Calculated properties

tetragonal WNa3O4Cl in P4/nmm, r²SCAN-relaxed geometry by G0W0@HSE06 → calculated least direct gap 8.04 eV
orthorhombic barium bromide in Pnma by r2SCANh → calculated least direct gap 5.46 eV
pyrite-type nickel diselenide in Pa-3 by PBE+U (remark: in its own antiferromagnetic order) → net magnetic moment 0.00 μB/atom
corundum-type vanadium(III) oxide in R-3c by HSEsol → Debye temperature 695 K; vs expt.: Debye temperature 621.3 K (α-Al2O3 type (trigonal), single crystal, 273 K, from elastic constants, from Hill average moduli, ultrasonic pulse)
D024 TiPd3 in P63/mmc by r2SCAN-L → lattice constant a 5.541 Å, lattice constant c 9.051 Å; vs expt.: a = 5.48 Å (hexagonal)
Heusler Ni2HfAl in Fm-3m by r2SCAN+D3 → spin moment of Ni 0.00 μB
BaTm2CuO5 in Pnma by r2SCAN+D4 (remark: 4f moments left out) → spin moment of Cu 0.63 μB
cubic Pt2Nd in Fd-3m by r2SCANh → formation energy -1.20 eV/atom; vs expt.: formation enthalpy -293.8 kJ/mol (powder, direct synthesis calorimetry)